Computed values

monoclinic Pb₃Hg₂S₅ [C2/m, no. 12] was studied in N12 (remark: doubtful: it includes the strain energy of another functional's geometry), where its formation energy equals -0.22 eV/atom.
In experiments on unstrained Bi2WO6 (C2/m), the volume is 14.40 Å³/atom (diffraction). monoclinic Bi₂WO₆ [C2/m, no. 12] ((100) in-plane biaxial strain of -1%) was studied in r²SCAN, where its volume equals 13.8 Å³/atom.